Task: estimate the rev-vdW-DF2 result for Cd2F6Zn (Immm, #71).
Answer: volume 12.5 Å³ per atom

When Cu2GaSr (R-3m) is measured, the volume is 20.96 Å³/atom (diffraction).
Task: estimate the PBE result for Cu2GaSr (R-3m, #166).
Answer: volume 21.3 Å³ per atom

Q: What does PET-OMAD-S (machine-learned potential) give for MoW (R-3m, #166) (pressure: 3 GPa)?
A: The volume is 15.8 Å³ per atom.

When unstrained BaO3Ti (P4mm) is measured, the volume is 12.86 Å³/atom (diffraction).
Q: What does CHGNet 0.3.0+D3(BJ) (machine-learned potential) give for tetragonal BaO3Ti (ε_biax = +2% in the (001) plane)?
A: The volume is 13.3 Å³ per atom.

In experiments on P2W (Cmc21), the volume is 14.64 Å³/atom (diffraction).
Task: estimate the MACE-MPA-0 (machine-learned potential) result for beta-P2W.
Answer: volume 14.6 Å³ per atom

In the lab, Ti (P63/mmc) shows a volume of 17.66 Å³/atom (diffraction).
Task: estimate the MS2 result for omega-phase Ti.
Answer: volume 16.9 Å³ per atom

Q: What does PBE+U give for LiV4Cd3O12 (R-3)?
A: The volume is 11.1 Å³ per atom.

Task: estimate the PBE result for GaMnNi2 (Fm-3m, #225).
Answer: volume 12.2 Å³ per atom

Experiment gives GaTe (C2/m) a volume of 29.94 Å³/atom (diffraction).
Q: What does LDA give for β-GaTe?
A: The volume is 29.4 Å³ per atom.

Experiment gives BrHg (I4/mmm) a volume of 30.00 Å³/atom (diffraction).
Q: What does r2SCAN+D3(BJ) give for BrHg (I4/mmm, #139)?
A: The volume is 30.4 Å³ per atom.

Task: estimate the PBE result for Ge3Si (P3m1, #156).
Answer: volume 23.0 Å³ per atom

Q: What does MEAM (force field) give for Li4Mg (C2/m, #12) (ε_biax = +3% in the (001) plane)?
A: The volume is 22.1 Å³ per atom.

Task: estimate the PBEsol result for GeSe4Sn (Cmmm, #65).
Answer: volume 25.7 Å³ per atom

Measurements on Al2MgO4 (Fd-3m) find a volume of 9.42 Å³/atom (diffraction).
Q: What does PBEsol give for Al2MgO4 (I4/mmm, #139)?
A: The volume is 9.9 Å³ per atom.

Q: What does PBE give for HgZn5S3Se3 (P3m1)?
A: The volume is 22.9 Å³ per atom.

Q: What does LDA give for hexagonal GeSb4Te7 (P-3m1)?
A: The volume is 30.3 Å³ per atom.